Calculated properties

At the DFT-PBEsol level, PbSrSn2O6 [#187] (at 3 GPa) shows a cell volume per atom of 14.5 Å^3/atom. At the PBE+U level, Na2MgCoF7 [#74] shows a cell volume per atom of 12.7 Å^3/atom. At the DFT-PBEsol level, Li8GeO6 [#185] shows a cell volume per atom of 9.4 Å^3/atom. In the lab, it shows a volume of 9.37 Å³/atom (diffraction). At the r2SCAN+rVV10 level, FeRu [#221] (remark: doubtful) shows a cell volume per atom of 13.0 Å^3/atom. At the DFT-PBEsol level, cubic Rb3Bi [Fm-3m] shows a cell volume per atom of 44.3 Å^3/atom. According to DFT-PBEsol, ZrMoSiGe [#47] (at 12 GPa) has a cell volume per atom of 15.2 Å^3/atom. At the CHGNet 0.3.0 (machine-learned potential) level, NaLiMn3O6 [#5] (+2% uniaxial deformation along [100]) shows a cell volume per atom of 11.4 Å^3/atom. At the DFT-PBEsol level, ordered Mg0.75Zn0.25O [#44] shows a cell volume per atom of 11.3 Å^3/atom. According to PW91, CdAg [#221] has a cell volume per atom of 19.2 Å^3/atom. When CdAg (Pm-3m) is measured, the volume is 18.46 Å³/atom (diffraction). At the PET-OMat-S (machine-learned potential) level, WTiV2O8 [#10] (at 4 GPa) shows a cell volume per atom of 10.8 Å^3/atom. At the PET-MAD-S 1.6 (machine-learned potential) level, Sr2NI [#166] shows a cell volume per atom of 27.0 Å^3/atom. Experimentally, it has a volume of 26.83 Å³/atom (diffraction). At the DFT-PBE level, TiSnS4 [Imma] (-1% uniaxial strain along [001]) shows a cell volume per atom of 22.4 Å^3/atom.